{"compound": "Ag3K2CsSb2", "space_group": "R-3m", "method": "r2SCAN meta-GGA", "volume [Å³/atom]": 32.8}
{"compound": "Ca3BiN", "space_group": "P63/mmc", "system": "no spin", "expt.": "Ca3BiN (Pm-3m): volume = 23.36 Å³/atom (diffraction)", "method": "DFT (PBE)", "volume [Å³/atom]": 25.4}